| Compound | Space group | expt. | Functional | Result |
|---|---|---|---|---|
| triclinic TaTe2Br6 | P-1 | volume 32.77 Å³/atom (diffraction) | r2SCAN+rVV10 | volume per atom 35.2 Å³ per atom |
| CaBeSiO4 | I-4 | - | r2SCAN | volume per atom 11.5 Å³ per atom |
| KZr2Ge2Te2 | I4/mmm | - | r2SCAN | heat of formation -0.95 eV/atom |
| rhombohedral Ba2AsCl | R-3m | - | r2SCAN+rVV10 | heat of formation -2.03 eV/atom |